Crystal & Symmetry & System & observed & Functional & Remark & Result \\
\hline
Nb-Ta-Mo compound Nb$_{2}$TaMo & C2/m & with the lattice vectors of Nb$_{2}$WMo & - & GGA-PBEsol & - & density of states within about 0.2 eV of the Fermi energy 1.098 states/eV per atom; mean Fermi velocity ⟨v$_{F}$⟩ 5.494 10⁵ m/s; direction-averaged Drude plasma frequency 8.543 eV; direction-averaged ρλ 4.817 10⁻¹⁶ Ω m² \\
Al$_{5}$P$_{2}$AsSb$_{2}$ & R3m & with the lattice vectors of Ga$_{5}$P$_{2}$AsSb$_{2}$ & - & optB86b-vdW & - & theoretical VBM–CBM gap 0.34 eV \\
ordered HfAs$_{0.5}$P$_{0.5}$ & R3m & - & - & DFT-LDA & - & theoretical VBM–CBM gap 0.00 eV \\
GaBP2 & R3m & +3% biaxial strain in the (0001) plane, other dimensions held & - & GW (G0W0@r²SCAN) & - & theoretical minimum direct band gap 1.843 eV \\
BiYK$_{2}$Se$_{3}$S & Pm & - & - & r²SCAN & - & harmonic mean of the directional hole effective masses 0.982 m0; ω$_{max}$(Γ) of the simulation cell 232.6 cm⁻¹; mixing enthalpy with respect to P2/m K$_{2}$YBiS$_{4}$ and P2/m K$_{2}$YBiSe$_{4}$ 1.248 meV atom⁻¹ \\
barium titanium arsenide (BaTiAs$_{2}$) & P6$_{3}$/mmc & biaxial ε$_{∥}$ = +2.4%, (0001) plane & - & HSE & - & atomic volume 25.1 Å³ per atom \\
ordered Sn$_{0.125}$Ge$_{0.125}$Si$_{0.75}$ & Cm & - & - & r²SCAN+rVV10 & - & heat of formation 0.07 eV atom⁻¹ \\
rubidium lead iodide (RbPbI$_{3}$) & I4/mcm & - & - & DD-r²SCANH & - & theoretical minimum direct band gap 2.775 eV \\
WNbCN & Pmn2$_{1}$ & - & - & PET-OMAD-S (machine-learned potential) & - & heat of formation -0.68 eV atom⁻¹ \\
Nb2C & P-3m1 & - & - & HISS & - & softest optical mode frequency at q = 0 (negative if unstable) 170.8 cm⁻¹ \\
karrooite (Ti$_{2}$MgO$_{5}$) & Cmcm & - & volume = 11.37 Å³/atom (diffraction) & HSE & - & atomic volume 11.3 Å³ per atom \\
rubidium silver rhodium hydride (Rb$_{2}$AgRhH$_{6}$) & P$\bar{3}$m1 & - & - & evGW0@r²SCAN & - & theoretical minimum direct band gap 4.557 eV \\
HfAsSb & P4/nmm & - & - & HSE & - & B$_{0}$ 102 GPa \\
ordered W$_{0.5}$Mo$_{0.5}$Ru & Pmmm & - & - & GGA-PBEsol & - & heat of formation 0.06 eV atom⁻¹ \\
copper chromium selenide (CuCrSe$_{2}$) & R3m & at 10 GPa & CuCrSe2 (R3m) at ambient pressure: volume = 18.89 Å³/atom (diffraction) & MACE-MPA-0 (machine-learned potential) & - & atomic volume 17.6 Å³ per atom \\
Hg$_{3}$ZnS$_{3}$Te & Pmn2$_{1}$ & - & - & r²SCAN & - & atomic volume 26.4 Å³ per atom \\
ordered Mg$_{0.5}$Hg$_{0.5}$S & R$\bar{3}$m & - & - & HSE & - & theoretical VBM–CBM gap 2.51 eV \\
Fe-Al compound FeAl & Imma & at 2 GPa & - & r²SCAN & without LO-TO splitting & highest optical phonon frequency at Γ 389 cm⁻¹ \\
Hg$_{3}$CdSeTe$_{3}$ & R3m & - & - & r²SCAN & - & a 9.144 Å; c-axis length 11.23 Å; density 7.205 g/cc; average nearest-neighbor distance 2.749 Å; mean bond length at the Hg site for 4-fold coordination 2.807 Å \\
ordered AlP$_{0.8}$Sb$_{0.2}$ & I$\bar{4}$ & - & - & WC & doubtful: it includes the strain energy of another functional's geometry & heat of formation -0.48 eV atom⁻¹ \\
Nb-V-Au compound NbV$_{2}$Au$_{9}$ & P$\bar{3}$m1 & - & - & PET-OMat-S (machine-learned potential) & doubtful: the cell and its end members may not have kept one structure & mixing enthalpy with respect to Pm$\bar{3}$m VAu$_{3}$ and Pm$\bar{3}$m NbAu$_{3}$ 4.953 meV atom⁻¹ \\
A15 AuTa$_{3}$ & - & biaxial ε$_{∥}$ = +0.5%, (001) plane & unstrained AuTa3 (Pm-3n): volume = 17.78 Å³/atom (diffraction) & r²SCAN+SOC & - & atomic volume 17.8 Å³ per atom \\
rubidium indium tungsten oxide (RbInW$_{2}$O$_{8}$) & P$\bar{3}$m1 & - & volume = 18.70 Å³/atom (diffraction) & GGA-PBEsol & - & atomic volume 18.9 Å³ per atom \\
Ti-Zn-Ga compound Ti$_{2}$ZnGa & I4/mmm & with the lattice vectors of Ti$_{2}$ZnSn & - & r²SCAN & - & phonon-limited basal-plane resistivity at 300 K 26.67 μΩ cm; phonon-induced electrical resistivity in the c direction at 300 K 50.91 μΩ cm; electron-phonon coupling constant λ 0.488; electron mean free path at 300 K 3.510 nm \\
magnesium selenide (MgSe) & P4$_{2}$/mnm & - & MgSe (phase not stated): refractive index = 2.44 (at 589 nm); MgSe (rock salt, Fm-3m): electronic permittivity = 5.9 & r²SCAN & - & average electronic part of the relative permittivity 4.071; directionally averaged long-wavelength refractive index 2.018; linear birefringence (e-ray index minus o-ray index) -0.003 \\
gallium aluminum phosphide (Ga$_{2}$AlP$_{3}$) & P3m1 & - & - & PBEsol on HSE06 bands + SOC & - & isotropically averaged electron mobility μ$_{e}$ at 300 K 321.9 cm² V⁻¹ s⁻¹; ab-plane electron mobility μ$_{e}$ at T = 300 K 319.9 cm² V⁻¹ s⁻¹; c-axis electron mobility at 300 K 325.9 cm² V⁻¹ s⁻¹; μ$_{n}$ (∥ strain plane, avg., 300 K) 319.9 cm² V⁻¹ s⁻¹; electron mobility perpendicular to the strained plane at 300 K 325.9 cm² V⁻¹ s⁻¹; hole mobility μ$_{h}$ at 300 K (averaged over directions) 185.9 cm² V⁻¹ s⁻¹ \\
Zn$_{2}$Ge$_{2}$P$_{3}$Sb & C2 & -3.6% axial strain along [010] at fixed cross-section & - & DD-r²SCANH & - & theoretical minimum direct band gap 1.393 eV \\
Mn-Al compound MnAl & P4/mmm & - & - & PBEsol+SOC & - & magnetic moment per atom 0.92 μB/atom \\
BaSb$_{2}$Al$_{2}$O$_{7}$ & R32 & uniaxially strained by +2.4% along [11$\bar{2}$0] & - & r²SCAN & - & static k value 8.4 \\
MgCd2Zn4O7 & Cm & +0.5% biaxial strain in the (001) plane & - & GGA-PBEsol & - & theoretical minimum direct band gap 0.760 eV \\
Ir$_{2}$SbAsSe$_{2}$ & P2$_{1}$ & uniaxially strained by -1.5% along [001] & - & r²SCAN+D3(BJ)-ATM & - & average electronic part of the relative permittivity 15.68; directionally averaged long-wavelength refractive index 3.960 \\
niobium tin sulfide (Nb$_{3}$SnS$_{8}$) & P$\bar{3}$m1 & - & - & r²SCAN+D3(BJ) & - & atomic volume 20.9 Å³ per atom \\